Calculated properties

Calculations on V₂O₅ (I4/mmm) with revPBE yield a density of states N(E) averaged over approximately EF ± 0.2 eV of 0.322 states/eV per atom.

With r²SCAN, we obtain for LiAuSb (P4₂22) an average volume per atom of 22.5 Å^3/atom.

Calculations on SrZnMnF₇ (C2) with PBE+U yield a net magnetic moment μ of 0.40 μ_B/atom.

With r²SCAN, we obtain for HfZr₂N₃ (P2/m) (-0.75% biaxial strain in the (001) plane) a density of states N(E) averaged over approximately EF ± 0.4 eV of 0.301 states/eV per atom, a strain energy per atom of 1.971 meV atom⁻¹ and an average in-plane normal stress (+ tensile, − compressive) of -3.544 GPa.

With PBE+D3, we obtain for chalcopyrite LiInTe₂ a Debye temperature derived from elastic moduli of 173.6 K.

Calculations on EuPt₂S₃ (P4₁2₁2) with PBE+U yield an average volume per atom of 23.5 Å^3/atom.

With GGA-PBE, we obtain for TiO₂ (P3₂21) an average volume per atom of 20.2 Å^3/atom. Experimentally, TiO2 (P42/mnm) has a volume of 10.40 Å³/atom (diffraction).

Calculations on cubic SrHfO₃ (Pm3̄m) with MACE-MPA-0 (machine-learned potential) yield a formation energy of -3.52 eV atom⁻¹. As measured, SrHfO3 (Pnma) has a formation enthalpy of -426.26 kcal/mol (298 K).

With PET-OMAD-S (machine-learned potential), we obtain for ordered Cd₀.₅Zn₀.₅S (P3m1) (+3% uniaxial strain along [11-20], other dimensions held) a strain energy per atom of 5.590 meV atom⁻¹ and a stress along the uniaxial loading direction (positive for tension) of 2.677 GPa.

With GGA-PBE, we obtain for ordered ZrGe₀.₅Si₀.₅O₄ (Pmmm) a crystal density of 5.168 g cm⁻³, an average nearest-neighbour interatomic distance of 1.915 Å, a unit-cell parameter a of 3.039 Å, a b of 6.503 Å, a lattice constant c of 6.686 Å and an average distance from the Zr site to its 6 nearest neighbors of 2.092 Å.

Calculations on otavite (CdCO3) (R-3c) (-3.6% biaxial strain in the (10-10) plane) with PBEsol+D3(BJ)-ATM yield a minimum optical phonon frequency ω_min at the Γ point (imaginary modes negative) of 67.76 1/cm, an average ε∞ of 3.469 and a long-wavelength index of refraction (isotropic average) of 1.862. In experiments on unstrained CdCO3 (R-3c), the refractive index is 1.605 (at 589 nm, along c, tabulated mineral optical data).

With DFT-LDA, we obtain for AlBNAs (P6̄m2) an average volume per atom of 16.4 Å^3/atom.

With Stillinger-Weber (force field), we obtain for a nanosheet of MoSTe (-1% biaxial strain in its plane) a strain energy per atom of 2.094 meV atom⁻¹ and an average in-plane stress (tensile positive) of -1.046 N/m.

Calculations on a nanosheet of NbMoO₄ (+1.2% biaxial strain in its plane) with GGA-PBEsol yield a density of states N(E) averaged over approximately EF ± 0.2 eV of 0.319 states/eV per atom, a strain energy per atom of 6.258 meV atom⁻¹ and an average in-plane stress (tensile positive) of 3.592 N/m.

With r2SCAN+D3(BJ)-ATM, we obtain for AlBNSb (P-6m2) (remark: doubtful: it relaxed to a cell whose proportions differ from the given one's by over 8%) an average volume per atom of 17.3 Å^3/atom.

Calculations on MgSc2HfO6 (P-3m1) with GGA-PBEsol yield an average electron effective mass of 0.97 m_0.

With GGA-PBEsol, we obtain for Ge₂InSbTe₅ (P3̄m1) (P-3m1 order with 0% unlike pairs) a density of states N(E) averaged over approximately EF ± 0.4 eV of 0.234 states/eV per atom.

With PET-OMat-S (machine-learned potential), we obtain for HfZr2MoN4 (C2/m) a minimum optical phonon frequency ω_min at the Γ point (imaginary modes negative) of -44.94 1/cm.

With r²SCAN, we obtain for LiCrSi₂O₆ pyroxene (C2/c) (spins alternating (001) planes) a maximum local spin moment of 2.377 μ_B and an energy relative to the FM-initialized state of -2.64 meV per Cr atom. In experiments on LiCrSi2O6 (P21/c), the ordered moment is 2.06 μB (for Cr, by neutron diffraction).

With MEAM (force field), we obtain for L11 PtCu (R-3m) (-2% uniaxial strain along [0001]) an average volume per atom of 13.7 Å^3/atom.

Calculations on GeSi5 (I-4m2) with GGA-PBEsol yield an average volume per atom of 20.4 Å^3/atom.

Calculations on SnSi₅C₆ (P3m1) with GGA-PBE (remark: without LO-TO splitting) yield a top zone-centre optical mode of 908 1/cm.

With PBE+U, we obtain for ordered BeHg₀.₅Zn₁.₅S₃ (P3m1) a computed lowest direct bandgap of 1.082 eV.

With DFT-LDA, we obtain for beta-HfNBr (R-3m) an average electron effective mass of 0.97 m_0.

With r²SCAN, we obtain for Cd₂HgS₂Te (P3m1) an average volume per atom of 28.7 Å^3/atom.

With r2SCAN+D3(BJ)-ATM, we obtain for LiNbS₃ (R3c) (remark: doubtful) an average ε∞ of 12.47 and a long-wavelength index of refraction (isotropic average) of 3.532.

With GGA-PBEsol, we obtain for YSc₂GaN₄ (R3̄m) a computed lowest direct bandgap of 1.363 eV.

With GGA-PBEsol, we obtain for YNbO4 (Cmmm) (at 2.5 GPa) a hole conductivity effective mass (directional harmonic mean) of 2.134 m_0.

With GGA-PBE, we obtain for In2CO (P4/mmm) (+1% biaxial strain in the (001) plane) an εzz (z normal to the (001) plane) of -0.717 %.

Calculations on Li3Bi (P63/mmc) with GGA-PBE yield a formation energy of -0.54 eV atom⁻¹. When Li3Bi (BiF3 type (D0_3), Fm-3m) is measured, the formation enthalpy is -224 kJ/mol (298 K).

With HSE, we obtain for Al₃Ta₃N₈ (Pm) a computed band-gap energy of 2.41 eV.

Calculations on Ba₂LaCu₂InO₇ (Pmm2) with GGA-PBE yield an average volume per atom of 15.4 Å^3/atom.